Computed values

Task: estimate the HSE result for TaTi2C (space group P63/mmc).
Answer: density of states within about 0.2 eV of the Fermi level 0.645 states/eV per atom

Q: What does AM05 give for CuSrBaAs2 (space group Cmc2_1, orthorhombic) (under +3% shear between [001] and [010])?
A: The density of states within about 0.2 eV of the Fermi level is 0.625 states/eV per atom, the energy relative to the unstrained cell is 1.584 meV/atom and the shear stress is 0.616 GPa.

Task: estimate the r2SCAN+D3(BJ) result for TiSnTaSe6 (space group P3m1) (+2% biaxial strain in the (10-10) plane, other dimensions held).
Answer: density of states within about 0.2 eV of the Fermi level 0.341 states/eV per atom, energy relative to the unstrained cell 5.185 meV/atom and mean in-plane stress, positive in tension 1.669 GPa

Task: estimate the r2SCAN-L result for Co4PtAl5 (space group P4/mmm).
Answer: density of states within about 0.2 eV of the Fermi level 0.333 states/eV per atom

Q: What does HSE give for Ir2PdSi2 (space group P-3m1, trigonal)?
A: The density of states within about 0.2 eV of the Fermi level is 0.389 states/eV per atom, the shear modulus (Hill average) is 40.91 GPa, the Young's modulus (Hill average) is 115.4 GPa, the elastic constant C11 is 335.9 GPa, the elastic constant C12 is 213.1 GPa and the elastic constant C13 is 181.6 GPa.

Q: What does r²SCAN give for SnZnAs2 (space group R3m, rhombohedral)?
A: The density of states within about 0.2 eV of the Fermi level is 0.034 states/eV per atom and the energy relative to the I-42d structure is 41.69 meV/atom.

Q: What does HSE give for Ge5Sn3 (space group R3m)?
A: The density of states within about 0.2 eV of the Fermi level is 0.030 states/eV per atom.

Q: What does rev-vdW-DF2 give for AgRh3 (space group Cmmm, orthorhombic)?
A: The density of states within about 0.2 eV of the Fermi level is 1.733 states/eV per atom and the mean Fermi velocity is 3.004 10⁵ m/s.

Q: What does MGGAC give for Si3C2 (space group Cm, monoclinic) ((001) in-plane biaxial strain of +1.6%)?
A: The density of states within about 0.2 eV of the Fermi level is 0.125 states/eV per atom.

Task: estimate the SCAN result for Cr3Si (space group Pm-3n).
Answer: density of states within about 0.2 eV of the Fermi level 0.637 states/eV per atom

Task: estimate the DFT-LDA result for Pt2RhSc (space group P4/mmm, tetragonal) (uniaxial strain ε = -2% along [100]).
Answer: density of states within about 0.2 eV of the Fermi level 0.846 states/eV per atom and mean Fermi velocity 4.225 10⁵ m/s

Task: estimate the DFT-LDA result for V3Se2 (space group I4/mmm, tetragonal).
Answer: density of states within about 0.2 eV of the Fermi level 0.688 states/eV per atom

Task: estimate the HSE result for NiCoLa2Se6 (space group R-3, rhombohedral).
Answer: density of states within about 0.2 eV of the Fermi level 0.438 states/eV per atom

Task: estimate the HISS result for Cu5Si (space group P-62m, hexagonal) (uniaxial strain ε = -1% along [11-20]).
Answer: density of states within about 0.2 eV of the Fermi level 0.230 states/eV per atom, energy relative to the unstrained cell 0.391 meV/atom and uniaxial stress, positive in tension -0.198 GPa

Task: estimate the GGA-PBEsol result for Cu3Ag2Mo3 (space group Amm2, orthorhombic) (at the lattice parameters of Mo3Rh2Cu3).
Answer: density of states within about 0.2 eV of the Fermi level 0.574 states/eV per atom

Task: estimate the GGA-PBEsol result for Pb5C4Ge (space group Cm, monoclinic).
Answer: density of states within about 0.2 eV of the Fermi level 0.109 states/eV per atom

In experiments on unstrained Fe3Ge (Pm-3m), the ordered moment is 2.2 μB (for Fe, magnetization and Mossbauer spectroscopy).
Q: What does WC give for D03 Fe3Ge (under biaxial strain of +3% in the (110) plane, other dimensions fixed)?
A: The density of states within about 0.2 eV of the Fermi level is 0.910 states/eV per atom, the mean Fermi velocity is 3.140 10⁵ m/s, the spin polarisation near the Fermi level is -29.27 % and the largest spin moment on one atom is 2.575 μB.

Task: estimate the HISS result for CuAu3 (space group Pm-3m, cubic) (under +2.4% shear between [110] and [001]) (remark: doubtful: the k-mesh, or the interpolation on it, may be too coarse).
Answer: density of states within about 0.2 eV of the Fermi level 0.257 states/eV per atom and mean Fermi velocity 10.48 10⁵ m/s

Q: What does HSE12s give for Ti2AlN (space group P63/mmc) (+2.25% shear strain between [0001] and [11-20])?
A: The density of states within about 0.2 eV of the Fermi level is 0.367 states/eV per atom, the energy relative to the unstrained cell is 2.904 meV/atom and the shear stress is 3.248 GPa.

Q: What does MVS give for rutile-type RuO2 (under +5.4% shear between [110] and [001])?
A: The density of states within about 0.2 eV of the Fermi level is 0.554 states/eV per atom.

Q: What does r²SCAN give for MgLaRhGe2 (space group I-4m2)?
A: The density of states within about 0.2 eV of the Fermi level is 0.393 states/eV per atom, the Drude plasma energy (mean over directions) is 3.322 eV, the Drude plasma energy (in the basal plane) is 3.393 eV, the resistivity times mean free path, ρλ (mean over directions) is 22.45 10⁻¹⁶ Ω m², the resistivity times mean free path, ρλ (in the basal plane) is 22.62 10⁻¹⁶ Ω m² and the resistivity times mean free path, ρλ (along c) is 22.12 10⁻¹⁶ Ω m².

Q: What does GGA-PBEsol give for MgBa3O (space group Pm-3m, cubic) ((001) in-plane biaxial strain of +1%)?
A: The density of states within about 0.2 eV of the Fermi level is 1.002 states/eV per atom, the energy relative to the unstrained cell is 0.490 meV/atom and the mean in-plane stress, positive in tension is 0.258 GPa.

Task: estimate the GGA-PBEsol result for As2Te2Se (space group Immm).
Answer: density of states within about 0.2 eV of the Fermi level 0.435 states/eV per atom, shear modulus (Hill average) 19.93 GPa, Young's modulus (Hill average) 52.80 GPa, Poisson's ratio (Hill average) 0.325, longitudinal speed of sound in a polycrystal 3.493 km/s and transverse speed of sound in a polycrystal 1.779 km/s

Task: estimate the DFT-LDA result for AlAg2 (space group C2/c, monoclinic).
Answer: density of states within about 0.2 eV of the Fermi level 0.303 states/eV per atom